Rh₂As in Fm-3m was studied in AM05, where its volume equals 15 Å³/atom.
Co2GaGe in Fm-3m (+4.5% biaxial strain in the (001) plane) was studied in HSEsol, where its calculated band gap equals 0.0 eV.
Ga₅Zr₃ in Pmmm (on the lattice of Ti3Ga5) was studied in r²SCAN+SOC, where its density of states within about 0.2 eV of the Fermi level equals 0.358 states/eV per atom.
Within vdW-DF2, RbRuF6 in R-3m is found to have a formation energy of -2.4 eV/atom.
Within PET-MAD-S 1.6+D3(BJ) (machine-learned potential), K2NaLiSSe in Pmm2 (+0.5% biaxial strain in the (100) plane) is found to have an energy relative to the unstrained cell of 0.217 meV/atom and a mean in-plane stress, positive in tension of 0.280 GPa.
Within DFT (LDA), Al3N2Sb in P3m1 is found to have a volume of 15 Å³/atom.
Within DFT-PBEsol, BaB₂GeO₆ in R-3 is found to have a formation energy of -2.4 eV/atom.
Within M06-SX, Li2PbGeS4 in I-42m is found to have a calculated band gap of 3.4 eV. Measurements on Li2PbGeS4 (I-42m) find a band gap of 2.41 eV (tetragonal).
Ru in R-3m was studied in WC+SOC, where its density of states within about 0.2 eV of the Fermi level equals 0.867 states/eV per atom and its mean Fermi velocity equals 5.354 10⁵ m/s.
Zn₃MgTe₄ in P-43m (+3% biaxial strain in the (110) plane, other dimensions held) was studied in DFT-PBEsol, where its calculated smallest direct gap equals 0.990 eV. In experiments on unstrained Zn3MgTe4 (alloy, F-43m), the band gap is 2.4 eV (UV-vis-NIR transmittance).
Al₅Rh₂Ru₃ in P2/m was studied in DFT-r2SCAN, where its formation energy equals -0.9 eV/atom.
Al5P2As3 in I-4m2 was studied in r²SCAN+D4, where its lowest optical phonon at the zone centre (negative if imaginary) equals 81.72 cm⁻¹, its mean electronic relative permittivity equals 7.821 and its long-wavelength refractive index (mean over directions) equals 2.797.
zinc-blende CdS in F-43m was studied in DFT (LDA), where its calculated band gap equals 0.8 eV. In experiments on CdS (F-43m), the band gap is 2.42 eV (sphalerite, 298 K).
Within PBEsol on HSE06 bands + SOC, ZnBeSe₂ in R3m (remark: doubtful) is found to have an electron mobility at 300 K (mean over directions) of 165.1 cm²/(V s), an electron mobility at 300 K (in the basal plane) of 152.0 cm²/(V s), an electron mobility at 300 K (along c) of 191.2 cm²/(V s), an electron mobility at 300 K (along the stress) of 191.2 cm²/(V s), an electron mobility at 300 K (across the stress, on average) of 152.0 cm²/(V s) and a hole mobility at 300 K (mean over directions) of 126.1 cm²/(V s).
Within SG4, ZnLi₂Br₃Cl in Cm is found to have a transverse speed of sound in a polycrystal of 1.347 km/s and an elastic Debye temperature of 150.8 K.
Within DFT-PBEsol, chalcopyrite AlAgSe₂ in I-42d is found to have a bulk modulus of 62 GPa.
Within rVV10, ZrHfS₃Te in Cm (-1.5% biaxial strain in the (100) plane) is found to have a lowest optical phonon at the zone centre (negative if imaginary) of 62.46 cm⁻¹.
Within PET-OMat-S (machine-learned potential), Si₅C in Cm is found to have a volume of 17 Å³/atom.
Within DFT-PBEsol, Y2C3N6 in C2/m (+1.2% biaxial strain in the (001) plane) is found to have an energy relative to the unstrained cell of 1.841 meV/atom and a mean in-plane stress, positive in tension of 1.930 GPa.
Within DFT-HSE06, alpha-MgH₂ in P4₂/mnm (remark: doubtful: it includes the strain energy of another functional's geometry) is found to have a formation energy of -0.2 eV/atom. Experiment gives MgH2 (P42/mnm) a formation enthalpy of -75.3 kJ/mol (298.15 K).
Within r²SCAN+SOC, AuPd4In in P3m1 is found to have a formation energy of -0.1 eV/atom.
Within LDA+U, NiPb₂F₆ in P-3 is found to have a magnetic moment of 0.2 μB/atom.
LuCoBN in P4/nmm was studied in DFT (LDA), where its volume equals 10 Å³/atom.
InBSb2 in P-4m2 (-0.8% uniaxial strain along [001]) was studied in PET-MAD-S 1.6 (machine-learned potential), where its volume equals 25 Å³/atom.